We ran DFT (r2SCAN) on Fe14GaSi (P4/mmm, #123) and found that its lowest E_f (antisite pair) is -0.03 eV.

When the (121) face of GaGe2Y2 (Immm, #71) is calculated with DFT (r2SCAN), the surface energy per unit area is 1.00 J m⁻².

When Fe13Re3 (Amm2, #38) is calculated with DFT (r2SCAN), the mass density is 10.91 g/cc, the E_compound − E_competing phases is 50 meV per atom, the energy of cohesion is 5.15 eV/atom and the electronic DOS g(EF) is 0.50 per eV per atom.

When As2Bi2Se3Y2 (P-3m1, #164) is calculated with r²SCAN+D4, the total magnetic moment per atom is 0.00 μ_B/atom.

We ran DFT (r2SCAN) on Ca4Ni3C5 (C2/m) and found that its G is 35 GPa and its E is 94 GPa.

When La2MgO6Rh (P21/c, #14) is calculated with DFT (r2SCAN), the atomic volume is 12.3 Å³/atom. In experiments on La2MgO6Rh (P21/c), the volume is 12.37 Å³/atom (diffraction).

When the (100) surface of Ti13O22 (Cmce) is calculated with DFT (r2SCAN), the surface energy per unit area is 1.06 J m⁻².

When substitutional K on the Ba site (K_Ba) in ordered Ba0.5Sr0.5TiO3 (I4mm, #107) is calculated with the study of a defect in HSE06 (with r²SCAN's lattice and size correction), the EC − ED (HSE06) is 2.95 eV, the HSE06 defect acceptor level above the VBM is 0.44 eV and the depth of the deepest CTL from the closest band edge (HSE06 hybrid functional) is 0.44 eV.

When a neutral vacant Mg site (Va_Mg) in Mg3Se2Te (Cc, #9) (at the Mg-rich extreme) is calculated with r²SCAN+rVV10, the formation energy E_f is 4.58 eV.

When Eu2Si (Pnma) is calculated with DFT (r2SCAN), the mass density is 6.35 g/cc, the E_compound − E_competing phases is -5 meV per atom, the energy of cohesion is 3.59 eV/atom and the electronic DOS g(EF) is 0.32 per eV per atom.

When CaCu2SiSe2S2 (C2) is calculated with DFT (r2SCAN), the atomic volume is 21.2 Å³/atom.

When Gd(CN2)F (Cmcm) is calculated with PBEsol, at the ground state's structure, the estimated depth of the Ce³⁺ 5d level below the conduction band edge is -0.05 eV.